At the r²SCAN level, CuInTe2 (I-42d) shows a density ρ of 5.937 g/cm^3, an average nearest-neighbor distance of 2.645 angstrom, a length of lattice vector a of 6.233 angstrom, a length of lattice vector c of 12.48 angstrom and an average of the 4 shortest interatomic distances from the Te site of 2.706 angstrom. Experiment gives it a density of 6.1 g/cm³ (chalcopyrite) and a = 6.16, c = 12.34 Å (experimental value quoted from Hahn et al.).